compound & space group & case & method & remark & result & experiment \\
\hline
WMo3O12 & Pm & +1.5% biaxial strain in the (001) plane, other dimensions held & r2SCAN+rVV10 & - & hole conductivity effective mass (directional harmonic mean) 1.807 m_0 & - \\
lithium nitrate & R3m, rhombohedral & - & PBE & - & lowest optical phonon frequency at Γ (imaginary shown as negative) -137.2 cm⁻¹; average high-frequency dielectric constant 2.270; zero-frequency electronic refractive index (directional average) 1.507; birefringence Δn (n$_e$ − n$_o$) -0.250 & LiNO3 (trigonal, R-3c): refractive index 1.435 (at 589 nm, least principal value) \\
hexagonal Ni$_2$CuSn & P-6m2, No. 187 & - & RPBE & - & mean atomic volume 16 Å3/atom & Ni2CuSn (Fm-3m): volume 13.05 Å³/atom (diffraction) \\
orthorhombic carbon dioxide (CO$_2$) & Ima2, No. 46 & +2% biaxial strain in the (010) plane, other dimensions held & PBEsol & - & total energy per atom referenced to zero strain 8.498 meV/atom; ⟨σ$_∥$⟩ (tension positive) 7.738 GPa & - \\
rhombohedral zinc metastannate (ZnSnO$_3$) & R-3, No. 148 & on the lattice of ZnGeO3 & rigid-ion Morse (force field) & - & arithmetic mean of the Voigt and Reuss shear moduli 108.5 GPa; Hill-averaged Young's modulus 292.8 GPa; elastic stiffness coefficient c$_{11}$ 477.6 GPa; elastic stiffness coefficient c$_{12}$ 280.7 GPa; elastic stiffness coefficient c$_{13}$ 244.2 GPa; elastic stiffness coefficient c$_{33}$ 439.6 GPa & - \\
Ge3S5Se & P3m1 & on the lattice of Sn3S5Se & PBE+D3(BJ) & - & ⟨d$_{NN}$⟩ 2.526 angstrom; mean distance between the germanium site and the 6 closest atoms 2.530 angstrom & - \\
hexagonal Zn$_2$AsI & P-6m2, No. 187 & at 0.5 GPa & rVV10 & without LO-TO splitting & highest optical phonon frequency at Γ 174 cm⁻¹ & - \\
monoclinic GaB$_3$PSb$_2$As & Pm, No. 6 & - & PBEsol & - & E$_f$ 0.2 eV atom⁻¹ & - \\
monoclinic W$_{12}$Pt$_2$AgAl & P2/m, No. 10 & - & PBE & - & theoretical energy band gap 0.0 eV & - \\
orthorhombic AgFeVO$_4$ & Imma, No. 74 & - & PBE+U & - & magnetic moment 0.6 Bohr magnetons per atom & - \\
Cu3Au-type PtCu$_3$ & - & - & PBE & - & near-Fermi-level density of states (DOS, window half-width ≈ 0.2 eV) 0.435 states/eV per atom; arithmetic mean of the Voigt and Reuss shear moduli 56.08 GPa; Hill-averaged Young's modulus 151.4 GPa; elastic stiffness coefficient c$_{11}$ 210.2 GPa; elastic stiffness coefficient c$_{12}$ 147.9 GPa; elastic stiffness coefficient c$_{44}$ 83.02 GPa & - \\
La2NiSiTe6 & P4/mmm & at 5 GPa & PET-MAD-S 1.6 (machine-learned potential) & - & mean atomic volume 26 Å3/atom & - \\
trigonal Y$_3$AlN$_4$ & P3m1, No. 156 & on the lattice of In3AlN4 & PET-OMAD-S (machine-learned potential) & - & elastic stiffness coefficient c$_{44}$ 16.10 GPa; ν$_H$ 0.442; polycrystalline longitudinal sound velocity 6.543 km/s; transverse sound velocity v$_t$ of the polycrystalline aggregate 2.110 km/s; Debye temperature from elastic constants 295.1 K & - \\
tetragonal Cu$_2$CdSiSe$_4$ & I-4, No. 82 & +2.4% biaxial strain in the (001) plane & RPBE & - & hole conductivity effective mass (directional harmonic mean) 0.297 m_0 & - \\
tetragonal NbV$_4$Si$_3$ & I4/mcm, No. 140 & +3.6% biaxial strain in the (001) plane & r²SCAN & - & near-Fermi-level density of states (DOS, window half-width ≈ 0.4 eV) 0.717 states/eV per atom; ⟨σ$_∥$⟩ (tension positive) 14.08 GPa & - \\
tetragonal FeNi$_3$CuAl$_3$ & P4mm, No. 99 & - & PBE & - & density ρ 6.614 g/cm³; ⟨d$_{NN}$⟩ 2.470 angstrom; unit cell dimension a 2.912 angstrom; c 11.14 angstrom; mean distance between the copper site and the 14 closest atoms 2.644 angstrom & - \\